Crystal & Space group & Case & Functional & Remark & Result & experimental value \\
\hline
Bi2OS2 & P4/nmm & +2.25% shear strain between [001] and [100] & HSE06+D3 & - & calculated lowest direct bandgap 1.202 eV; total energy per atom referenced to zero strain 0.318 meV atom⁻¹; shear stress component 0.249 GPa & unstrained Bi2OS2 (tetragonal layered, CeOBiS2 type, P4/nmm): band gap 0.99 eV (powder, diffuse reflectance) \\
CaBr2 & R-3m & - & M05 & - & calculated lowest direct bandgap 7.020 eV & - \\
Sc4Se3Te3 & Cm & - & HSE06+D3 & - & calculated lowest direct bandgap 1.073 eV & - \\
Ca$_{3}$GeO & Imma & +2.25% biaxial strain parallel to (001) & WC & doubtful: the gap is so narrow that the bands may be crossed or inverted & calculated lowest direct bandgap 0.059 eV & Ca3GeO (Imma): optical gap 0.8 eV (from a Tauc plot for a direct gap, at room temperature, by diffuse reflectance, on a pressed powder) \\
BaAs$_{2}$Bi & C2/m & - & HISS & - & calculated lowest direct bandgap 1.280 eV; direction-averaged hole mass m$_{h}$ (harmonic mean) 0.755 m₀ & - \\
wurtzite CdSe & P63mc & -2.25% uniaxial strain along [11-20], other dimensions held & DD-r2SCANH & - & calculated lowest direct bandgap 1.679 eV & unstrained CdSe (P63mc): band gap 1.7 eV (300 K) \\
CsCuCl$_{2}$ & R-3m & - & SCAN0 & - & calculated lowest direct bandgap 5.821 eV & - \\
Al$_{3}$AsSb$_{2}$ & I-4m2 & - & RS-DDH & - & calculated lowest direct bandgap 1.456 eV & - \\
beta-ZrMo$_{2}$O$_{8}$ & - & uniaxial strain ∥ [001]: -2.25% & HSE06 & - & calculated lowest direct bandgap 4.505 eV & - \\
ZnScAlSe$_{3}$Te & P1 & in the unit cell of ZnGaAlSe$_{3}$Te & r2SCAN0 & - & calculated lowest direct bandgap 3.606 eV & - \\
lakargiite (CaZrO$_{3}$) & - & - & LDA & - & calculated lowest direct bandgap 3.939 eV & - \\
CaZrN2 & R-3m & at 8 GPa & LDA & - & calculated lowest direct bandgap 0.918 eV & - \\
InAl$_{3}$Ga$_{2}$N$_{6}$ & Cm & +3% biaxial strain parallel to (001) & HSEsol & - & calculated lowest direct bandgap 3.222 eV & - \\
Li$_{2}$TiN$_{2}$ & P-3m1 & in the unit cell of Li$_{2}$HfN$_{2}$ & r2SCAN & - & calculated lowest direct bandgap 1.599 eV & - \\
Zn$_{3}$Al$_{2}$S$_{5}$Se & R3 & -1% biaxial strain parallel to (0001) & WC & - & calculated lowest direct bandgap 2.329 eV & - \\
RbLaIn$_{2}$Br$_{6}$ & R3 & - & HSEsol & - & calculated lowest direct bandgap 4.089 eV & - \\
RbNa$_{2}$NbO$_{4}$ & I-42m & - & HSE06 & - & calculated lowest direct bandgap 5.884 eV & - \\
FeSi-type RuGe & - & uniaxial ε_[110] = +1%, ε$_{⊥}$ = 0 & PBEsol & doubtful: the gap is so narrow that the bands may be crossed or inverted & calculated lowest direct bandgap 0.233 eV & unstrained RuGe (B20 cubic, P213): band gap 0.15 eV (ceramic, electrical resistivity) \\
In$_{3}$Al$_{3}$P$_{2}$Sb$_{4}$ & P3m1 & 1.5 GPa & HSE06 & - & calculated lowest direct bandgap 0.248 eV & - \\
Ga2Al2P3N & P3m1 & - & PBE0 & - & calculated lowest direct bandgap 0.855 eV & - \\
RbZnSb & P-6m2 & - & GW (G0W0@HSE06) & - & calculated lowest direct bandgap 1.428 eV & - \\
Mg4HgSeTe4 & I-4 & - & PBEsol & - & calculated lowest direct bandgap 1.623 eV & - \\
Cu2ZnSiS4 & Pc & +2.4% biaxial strain in the (100) plane & DD-r2SCANH & - & calculated lowest direct bandgap 3.095 eV & unstrained Cu2ZnSiS4 (wurtz-stannite, Pmn21): smallest direct gap 3.32 eV (300 K) \\
Ga4PAsSb2 & Pmm2 & -0.75% uniaxial strain along [010] & HSE06 & - & calculated lowest direct bandgap 0.694 eV; total energy per atom referenced to zero strain 0.492 meV atom⁻¹; stress along the uniaxial loading direction (positive for tension) -0.837 GPa & - \\
Al2IBr & C2/m & - & HSE06+D3(BJ) & - & calculated lowest direct bandgap 1.291 eV; direction-averaged hole mass m$_{h}$ (harmonic mean) 0.337 m₀ & - \\
Bi$_{4}$O$_{7}$ & P-1 & +1% biaxial strain parallel to (001) & GW (G0W0@r2SCAN) & - & calculated lowest direct bandgap 2.569 eV & unstrained Bi4O7 (P-1): band gap 1.82 eV (powder, UV-vis diffuse reflectance) \\
MgHg$_{2}$ZnS$_{4}$ & I-42m & - & r2SCAN+rVV10+SOC & - & calculated lowest direct bandgap 1.227 eV & - \\
La$_{2}$S$_{2}$Te & Immm & - & r2SCAN & - & calculated lowest direct bandgap 2.539 eV & - \\
B$_{5}$N$_{3}$PAs & Imm2 & +1.5% [001]/[100] shear strain & r2SCAN0 & - & calculated lowest direct bandgap 2.117 eV; total energy per atom referenced to zero strain 1.543 meV atom⁻¹; shear stress component 4.025 GPa & - \\
Li4HgSb2 & R-3m & - & WC & - & calculated lowest direct bandgap 0.849 eV & - \\
InAlSb2 & P3m1 & -2.25% biaxial strain in the (0001) plane, other dimensions held & PBEsol+D3(BJ) & - & calculated lowest direct bandgap 0.443 eV & - \\
MgHg2Se2Te & Imm2 & - & SCAN0 & - & calculated lowest direct bandgap 1.566 eV & - \\